Co5Al4Ge in P4/mmm by r²SCAN => V/N 12 A^3/atom
Cr2AlNa3S6 in C2/m by r²SCAN => mean Bader basin volume V_Bader of Na 8.9 Å³, mean Bader basin volume V_Bader of Al 4.7 Å³, mean Bader basin volume V_Bader of Cr 9.8 Å³, mean Bader basin volume V_Bader of S 27.2 Å³
Lu5NiPb3 in P63/mcm by r²SCAN => PDOS(EF) of lutetium 5d orbitals per eV per atom of Lu 0.85, PDOS(EF) of lutetium 4f orbitals per eV per atom of Lu 0.002, PDOS(EF) of nickel 3d orbitals per eV per atom of Ni 0.38, PDOS(EF) of lead 6s orbitals per eV per atom of Pb 0.021, PDOS(EF) of lead 6p orbitals per eV per atom of Pb 0.20
Na3As-type Li3P by r²SCAN => dE_g/dP -36.9 meV/GPa, theoretical dE_g/d ln V 1.52 eV, theoretical volume deformation potential of the minimum direct band gap 0.21 eV, bulk modulus −V(∂P/∂V) 41.2 GPa; vs experiment: bulk modulus 30 GPa (hexagonal Na3As-type, powder, 300 K, XRD pressure-volume data)